Computed values

MoSeTe (space group P6̄m2)
functional: DFT-LDA
directionally averaged hole effective mass (harmonic mean): 0.771 m₀
VRH shear modulus G: 41.44 GPa
Hill Young's modulus EH: 99.62 GPa
elastic modulus C11: 166.3 GPa
elastic modulus C12: 39.73 GPa

cubic PbHfO3 (space group Pm-3m)
functional: GGA-PBEsol
V/N: 14.0 Å^3/atom
expt.: PbHfO3 (Pbam): volume 14.12 Å³/atom (diffraction)